Calculations on RbH2I (space group Pmmn) with SCAN+rVV10 yield a V/N of 26.9 Å^3/atom.

Calculations on Al5P2As2Sb (space group R3m, no. 160) with PBEsol yield an isotropic shear modulus μ (Hill approximation) of 38.78 GPa, a modulus of elasticity (Hill average) of 98.65 GPa, a second-order elastic constant C11 of 130.9 GPa, a second-order elastic constant C12 of 45.59 GPa and a second-order elastic constant C13 of 38.44 GPa.

Calculations on Mg2HfZrPt4 (space group P4/mmm, no. 123) with PBEsol yield an E_form of -0.96 eV atom⁻¹.

With HSE06, we obtain for Ba2MgInZn2Ga4 (space group C222, no. 21) a computed E_g of 0.00 eV.

With PBEsol+D4, we obtain for MgSe (magnesium selenide) (space group P42/mnm, no. 136) (+1.6% biaxial strain in (100), no Poisson relaxation) a lowest Γ-point phonon frequency excluding acoustic modes (imaginary reported as negative) of 27.65 cm-1, a ⟨ε_∞⟩ of 4.568 and a direction-averaged n(0) of 2.137. In experiments on unstrained MgSe (phase not stated), the refractive index is 2.44 (at 589 nm). In experiments on unstrained MgSe (rock-salt, Fm-3m), the electronic permittivity is 5.95.

Calculations on AgCuCdGeSe2S2 (space group C2, no. 5) with SOGGA (remark: doubtful: the gap is so narrow that the bands may be crossed or inverted) yield a computed E_g of 0.10 eV.

Calculations on YAlCO (space group R-3m, no. 166) with SevenNet-l3i5+D3(BJ) (machine-learned potential) yield a V/N of 13.3 Å^3/atom.

Calculations on CaAg2GaGe (space group I4mm, no. 107) with HSE06 yield a K_0 of 65 GPa.

Calculations on SnZrI4Cl2 (space group P-1, no. 2) with PBEsol yield a polycrystalline longitudinal sound velocity of 2.310 km s⁻¹, a v_t (polycrystal) of 1.341 km s⁻¹ and an elastic Debye temperature θ_D of 134.4 K.

With HSE06+D3(BJ), we obtain for Sb2S2Te (space group R-3m, no. 166) a computed minimum vertical band gap of 1.187 eV.

With PBEsol, we obtain for La2LuSnN (space group P4/mmm, no. 123) a ρλ figure of merit for basal-plane transport of 13.72 10⁻¹⁶ Ω m², an out-of-plane (c-axis) ρλ product of 14.32 10⁻¹⁶ Ω m², a polycrystalline Poisson's ratio ν (Hill average) of 0.270, a polycrystalline longitudinal sound velocity of 4.156 km s⁻¹, a v_t (polycrystal) of 2.332 km s⁻¹ and an elastic Debye temperature θ_D of 268.1 K.

Calculations on Zr3TiFe2Al6 (space group R3m) with PET-OMat-S (machine-learned potential) yield a V/N of 16.5 Å^3/atom.

With MACE-MPA-0 (machine-learned potential), we obtain for CsY2TlSe4 (space group P-6m2, no. 187) a V/N of 31.7 Å^3/atom.

With optB86b-vdW, we obtain for V6Pd2CuAu (space group Amm2, no. 38) a computed E_g of 0.00 eV.

With PET-OMat-S (machine-learned potential), we obtain for Ta3AuZn2 (space group P4/mmm) a K_0 of 162 GPa.

Calculations on HgHfI6 (space group R-3, no. 148) with SevenNet-0+D3(BJ) (machine-learned potential) yield a second-order elastic constant C44 of 4.11 GPa, a polycrystalline Poisson's ratio ν (Hill average) of 0.400, a polycrystalline longitudinal sound velocity of 2.164 km s⁻¹, a v_t (polycrystal) of 0.885 km s⁻¹ and an elastic Debye temperature θ_D of 89.70 K.

Calculations on MnIrPtAu (space group Pmmm, no. 47) with PBEsol yield a magnetization M of 0.00 μ_B/atom.

With AM05, we obtain for Pt6AuAs (space group Fm-3m) (on the lattice of Pt6AuSb) a computed E_g of 0.00 eV.

Calculations on K2InBiI6 (space group R-3, no. 148) with PBEsol (remark: without LO-TO splitting) yield a highest Γ-point phonon frequency of 108 cm-1.

With r²SCAN, we obtain for Pd4SiGe3 (space group Pmm2, no. 25) an E_form of 0.37 eV atom⁻¹.

With r²SCAN+D3(BJ)-ATM, we obtain for La3AuCu2 (space group P4/mmm) an E_form of -0.35 eV atom⁻¹.

With vdW-DF-cx, we obtain for delafossite ScCuO2 (space group R-3m, no. 166) ([0001] axis strained uniaxially by -1.2%) a strain-induced change in total energy of 1.812 meV per atom and a uniaxial stress σ (positive in tension) of -3.736 GPa.

With PET-OMAD-S (machine-learned potential), we obtain for CdHg4SSe4 (space group I-4m2, no. 119) a second-order elastic constant C44 of 21.09 GPa, a polycrystalline Poisson's ratio ν (Hill average) of 0.377, a polycrystalline longitudinal sound velocity of 3.059 km s⁻¹, a v_t (polycrystal) of 1.359 km s⁻¹ and an elastic Debye temperature θ_D of 150.4 K.

With PBEsol, we obtain for NbNiSn (space group F-43m) an E_form of -0.21 eV atom⁻¹.

Calculations on Ca2Ta2O7 (space group Fd-3m) (-4.5% uniaxial strain along [111]) with HSE06 yield a V/N of 12.6 Å^3/atom. Experimentally, unstrained Ca2Ta2O7 (Fd-3m) has a volume of 12.67 Å³/atom (diffraction).

Calculations on MgZnSi2O6 (space group I222, no. 23) with optB86b-vdW+U yield a computed E_g of 4.17 eV.

With HSE06, we obtain for MnCoP4 (space group P2/m) a V/N of 12.6 Å^3/atom.

With PBEsol, we obtain for YCo4Ga (space group F-43m) (-3% uniaxial strain along [001], other dimensions held) a magnetization M of 0.62 μ_B/atom. As measured, unstrained YCo4Ga (alloy, P6/mmm) has a saturation moment per atom of 0.7167 μB (4 K, magnetisation to 9 T).

Calculations on Sc2CuAl3 (space group Cm) with r²SCAN yield a Sc-site bond length averaged over the 16 nearest neighbours of 3.165 Å.

Calculations on Ga3P2As (space group C222, no. 21) (with the lattice vectors of In3P2As) with r²SCAN yield an avg. NN distance r_NN of 2.574 Å and a Ga-site bond length averaged over the 4 nearest neighbours of 2.587 Å.

Calculations on monoclinic Ba2BiSbO6 ([100] axis strained uniaxially by +1%) with PET-OMat-S (machine-learned potential) yield a V/N of 16.3 Å^3/atom. In experiments on unstrained Ba2BiSbO6 (C2/m), the volume is 15.54 Å³/atom (diffraction).

With MACE-MPA-0 (machine-learned potential), we obtain for Ga2Te5 (digallium pentatelluride) (space group I4/m, no. 87) ([100] axis strained uniaxially by +1.5%) (remark: without LO-TO splitting) a highest Γ-point phonon frequency of 204 cm-1.